[Stillinger-Weber (force field)] trigonal CdZn₅S₄Se₂ [P3m1, trigonal]: compression modulus = 81 GPa
[GGA-PBEsol] rhombohedral In₅P₄Sb [R3m, rhombohedral], +2% biaxial strain in the (11-20) plane: c = 53.26 angstrom, density = 4.894 g/cm3, mean nearest-neighbor separation = 2.595 angstrom, shortest Sb–X distance (X in the first shell) = 2.746 angstrom, distance from Sb to its farthest first-shell neighbor = 2.860 angstrom, relative change in the (11-20) interplanar spacing = -1.447 %
[HSE06@PBE] orthorhombic PbBr₂ [Pnma, orthorhombic], +2% uniaxial strain along [100]: calculated E_gap = 3.32 eV
[r²SCAN] rhombohedral AgPd₃Zn₄ [R-3m, rhombohedral]: electronic density of states near the Fermi level (within about 0.2 eV) = 0.351 states/eV per atom
[PET-OMAD-S (machine-learned potential)] monoclinic HfNbN₂ [C2/m, monoclinic], C2/m order: energy difference ΔE with respect to the Cm ordered configuration = -13.06 meV per atom
[LDA] orthorhombic Rb₂AgSb [Cmcm, orthorhombic], +1.6% biaxial strain in the (100) plane, other dimensions held: directional harmonic mean hole mass ⟨1/mh*⟩⁻¹ = 1.733 mₑ
[HSE06@PBE] Sn₂SeS₃, free-standing 2D crystal, +3% biaxial strain in its plane: calculated direct band gap = 2.042 eV
[PBE+D3(BJ)] mitrofanovite Pt₃Te₄, +1% biaxial strain in the (0001) plane: mean atomic volume = 23.2 Å3/atom; vs experiment: unstrained Pt3Te4 (R-3m): volume 23.21 Å³/atom (diffraction)
[r²SCAN] rhombohedral Zn₇S₄Se₃ [R3m, rhombohedral]: average electron effective mass = 0.17 mₑ
[GGA-PBEsol] trigonal CdZn₇S₆Te₂ [P3m1, trigonal], +1% biaxial strain in the (11-20) plane: mean atomic volume = 22.2 Å3/atom
[r²SCAN] InGaN2 [R-3m]: lowest optical phonon frequency at Γ (imaginary shown as negative) = 127.1 cm-1
[r2SCAN+D3(BJ)-ATM] orthorhombic MgSiN2 [Pna21]: ⟨ε∞⟩ = 4.087
[PBE+U] trigonal Mn₂Au₅O₆ [P-31m, trigonal]: maximum site-projected spin moment = 4.110 μB
[RPBE] orthorhombic tridymite (SiO2) [C2221], +3% biaxial strain in the (100) plane: calculated direct band gap = 6.002 eV; vs experiment: unstrained SiO2 (P42/mnm): optical gap 8.75 eV (single crystal, 290 K, optical absorption threshold)
[GGA-PBEsol] B2 MgSc [Pm-3m, cubic]: density = 2.543 g/cm3, mean nearest-neighbor separation = 3.086 angstrom, unit cell dimension a = 3.563 angstrom, average of the 8 shortest interatomic distances from the Sc site = 3.086 angstrom; vs experiment: a = 3.597 Å (CsCl type, 298 K)
[rev-vdW-DF2] rhombohedral TaSi₄C₂Ge₃ [R3m, rhombohedral]: electronic density of states near the Fermi level (within about 0.2 eV) = 0.348 states/eV per atom
[GGA-PBEsol] trigonal GePbCSn [P3m1, trigonal]: formation enthalpy = 0.67 eV per atom
[GGA-PBEsol] Y4InN5 [R-3m]: lowest optical phonon frequency at Γ (imaginary shown as negative) = 78.65 cm-1
[GGA-PBE] FeSi-type RuGe, -1% biaxial strain in the (111) plane: ΔE vs. the undeformed cell = 3.677 meV per atom, mean in-plane normal stress in the tension-positive convention = -3.725 GPa
[PBE+D3(BJ)] trigonal CdZnSSe [P3m1, trigonal], on the lattice of HgZnSSe: calculated E_gap = 1.30 eV; vs experiment: Cd0.5Zn0.5S0.5Se0.5 (wurtzite, P63mc): band gap 2.43 eV (film, 300 K, optical transmission)
[LDA] half-Heusler HfCoBi [F-43m, cubic]: lowest optical phonon frequency at Γ (imaginary shown as negative) = 154.8 cm-1
[PBE+D3(BJ)] orthorhombic SbB₅N₆ [Amm2, orthorhombic]: mean atomic volume = 10.5 Å3/atom
[HSEsol] TiO2 [Pnma], -4.5% biaxial strain in the (001) plane: calculated direct band gap = 4.566 eV; vs experiment: unstrained TiO2 (anatase, I41/amd): smallest direct gap 3.5 eV
[HSEsol] La4MnOS6 [P63mc] (remark: not the ground state): calculated E_gap = 3.17 eV
[SevenNet-0 (machine-learned potential)] cubic Mg₃Sb₂ [Pn-3m, cubic]: mean atomic volume = 29.2 Å3/atom; vs experiment: Mg3Sb2 (P-3m1): volume 26.18 Å³/atom (diffraction)
[PBE+D3(BJ)] rhombohedral Bi₂Te₃ [R-3m, rhombohedral], +2% biaxial strain in the (0001) plane: ΔE vs. the undeformed cell = 4.825 meV per atom, mean in-plane normal stress in the tension-positive convention = 1.190 GPa
[GGA-PBE] trigonal ZrWMo₂N₄ [P-3m1, trigonal], +2.4% biaxial strain in the (0001) plane: electronic density of states near the Fermi level (within about 0.2 eV) = 0.423 states/eV per atom, ΔE vs. the undeformed cell = 21.16 meV per atom, mean in-plane normal stress in the tension-positive convention = 13.07 GPa
[GGA-PBE] cubic Mg₃ZnO₄ [P-43m, cubic], -1% biaxial strain in the (001) plane: static k value = 6.7
[LDA] monoclinic Ta₃VO₁₀ [Pm, monoclinic] (remark: doubtful): cell length b = 3.743 angstrom, mean nearest-neighbor separation = 1.867 angstrom
[GGA-PBE] hexagonal YMgAl [P-62m, hexagonal]: electronic density of states near the Fermi level (within about 0.2 eV) = 0.556 states/eV per atom
[GGA-PBEsol] InGaSSe, free-standing 2D crystal: E_vac − E_CBM = 4.26 eV
[GGA-PBEsol] trigonal MnFe₂Ni₉ [P-3m1, trigonal], +0.75% uniaxial strain along [1-100]: unit cell dimension a = 4.967 angstrom, c = 6.048 angstrom, density = 8.975 g/cm3, mean nearest-neighbor separation = 2.458 angstrom, shortest Fe–X distance (X in the first shell) = 2.462 angstrom, distance from Fe to its farthest first-shell neighbor = 2.484 angstrom